{"compound": "MnP-type palladium monogermanide", "space_group": "Pnma", "system": "(010) facet, 3.5 Å slab", "method": "DFT-PBE", "work function Φ [eV]": 4.45}
{"compound": "ε-FeSi-type nickel monosilicide", "system": "(001) facet, 4.5 Å slab", "method": "DFT-PBEsol", "work function Φ [eV]": 4.82, "experiment": "NiSi (Pnma): work function = 4.82 eV"}
{"compound": "CoNiIn2", "space_group": "P4/mmm", "system": "(110) facet, 8.6 Å slab", "method": "DFT (LDA)", "work function Φ [eV]": 4.84}
{"compound": "CoNiGeSi", "space_group": "P21/m", "system": "(001) facet, 17.5 Å slab", "method": "DFT-PBEsol", "work function Φ [eV]": 4.57}
{"compound": "Fe5Ni", "space_group": "Cmmm", "system": "(010) facet, 5.9 Å slab", "method": "DFT-PBEsol", "work function Φ [eV]": 5.01}
{"compound": "TiNiSi", "space_group": "F-43m", "system": "(110) surface, 5.9 Å film", "method": "DFT-r2SCAN", "work function Φ [eV]": 4.23}
{"compound": "ordered Ta0.5Nb0.5", "space_group": "Cmmm", "system": "(010) facet, 7.0 Å slab", "method": "DFT-PBE", "work function Φ [eV]": 4.70}
{"compound": "cubic palladium diselenide", "system": "(001) facet, 9.4 Å slab", "method": "RPBE", "work function Φ [eV]": 4.72, "experiment": "PdSe2 (puckered pentagonal layered, Pbca): work function = 4.88 eV (film, 20 layers, Kelvin probe force microscopy)"}
{"compound": "ordered W0.5Mo0.5", "space_group": "Cmme", "system": "(110) facet, 6.4 Å slab", "method": "PBE+rVV10L", "work function Φ [eV]": 4.39}
{"compound": "AuCuSn2", "space_group": "P-3m1", "system": "(10-10) surface, 3.7 Å film", "method": "PBE+D3", "work function Φ [eV]": 4.31}
{"compound": "VSe2", "space_group": "P-3m1", "system": "sheet, 4 layers", "method": "DFT-r2SCAN", "remark": "not the ground state; doubtful", "work function Φ [eV]": 5.07, "experiment": "VSe2 (P-3m1): work function = 5 eV (film, 1 layer, 300 K, synchrotron photoemission)"}
{"compound": "LaCoSi", "space_group": "P4/nmm", "system": "(100) facet, 6.1 Å slab", "method": "vdW-DF-C09", "work function Φ [eV]": 2.65, "experiment": "LaCoSi (P4/nmm): work function = 2.7 eV"}
{"compound": "VMoNi4", "space_group": "C2/m", "system": "(100) facet, 4.2 Å slab", "method": "DFT-PBE", "work function Φ [eV]": 4.74}
{"compound": "gold", "system": "(111) facet, 7.1 Å slab", "method": "DFT-PBEsol", "work function Φ [eV]": 5.32, "experiment": "work function = 5.33 eV (single crystal, (111) face, recommended from several methods)"}
{"compound": "PtNiSi", "space_group": "F-43m", "system": "(110) facet, 5.8 Å slab", "method": "DFT (LDA)", "work function Φ [eV]": 5.04}
{"compound": "211 MAX phase Zr2CAl", "system": "(10-10) facet, 5.7 Å slab", "method": "DFT-r2SCAN", "work function Φ [eV]": 4.14}